DFT results

Calculations on Sc2CuGeN4 in P-6m2 with PET-OMAD-S (machine-learned potential) yield a formation energy of -0.6 eV per atom. With DFT (PBE), we obtain for V2O5 in Cmmm a formation energy of -2.1 eV per atom. When V2O5 (Pmmn) is measured, the formation enthalpy is -1550 kJ/mol (298 K, Kubaschewski thermochemical tables). Calculations on GaScBN3 in P3m1 with r2SCAN+SOC (remark: doubtful: it includes the strain energy of another functional's geometry) yield a formation energy of -0.7 eV per atom. Calculations on Ni4AlSi in P-6m2 with DFT (PBEsol) yield a formation energy of -0.5 eV per atom. Calculations on Mg4CuSe5 in I4/mmm with DFT (PBEsol) yield a formation energy of -1.0 eV per atom. With r2SCAN meta-GGA, we obtain for HfMoCN in P3m1 (remark: doubtful: it includes the strain energy of another functional's geometry) a formation energy of -0.7 eV per atom. Calculations on klockmannite CuSe with revPBE yield a formation energy of 0.0 eV per atom. Experiment gives it a formation enthalpy of -39.5 kJ/mol (α, 298.15 K, direct synthesis calorimetry). Calculations on Ni3CoB4 in Pm with DFT (PBEsol) yield a formation energy of -0.3 eV per atom. Calculations on Zr3TiO8 in C222 with SevenNet-l3i5 (machine-learned potential) yield a formation energy of -3.2 eV per atom. Calculations on Co2MoAl in Fm-3m with PET-OMat-S (machine-learned potential) yield a formation energy of -0.2 eV per atom. Calculations on Ca2Mg4PBi3 in Cm with PET-MAD-S 1.6+D3(BJ) (machine-learned potential) yield a formation energy of -0.8 eV per atom. Calculations on NbReS2Se2 in P3m1 with DFT-LDA (remark: doubtful: it includes the strain energy of another functional's geometry) yield a formation energy of -0.7 eV per atom. With DFT (PBE), we obtain for MnRu4 in R-3m a formation energy of 0.1 eV per atom. Calculations on Ga2SeS in P3m1 with DFT-LDA (remark: doubtful: it includes the strain energy of another functional's geometry) yield a formation energy of -0.6 eV per atom. Calculations on Pt3Ag in Cmmm with MACE-MPA-0 (machine-learned potential) yield a formation energy of 0.0 eV per atom. With DFT-LDA, we obtain for InBAs2 in R3m a formation energy of 0.3 eV per atom. Calculations on W3NbSe6Te2 in P3m1 with PBE+D3(BJ) yield a formation energy of -0.5 eV per atom. With DFT (PBEsol), we obtain for Pt2Sb3 in P63/mmc a formation energy of -0.3 eV per atom. Calculations on HfTa5N6 in P-6m2 with PW91 (remark: doubtful: it includes the strain energy of another functional's geometry) yield a formation energy of -1.2 eV per atom. Calculations on Zr2GeSiO8 in P3 with DFT (PBEsol) yield a formation energy of -2.8 eV per atom. With SevenNet-l3i5 (machine-learned potential), we obtain for YCd4AsO4 in P4/mmm a formation energy of -1.3 eV per atom. Calculations on K2Au2I3Cl3 in Fmm2 with PET-MAD-S 1.6+D3(BJ) (machine-learned potential) yield a formation energy of -1.1 eV per atom. With DFT (PBEsol), we obtain for SnZr2CGe2 in I-4m2 a formation energy of 0.0 eV per atom. With PET-OMat-S (machine-learned potential), we obtain for SrCuP in P63/mmc a formation energy of -0.8 eV per atom.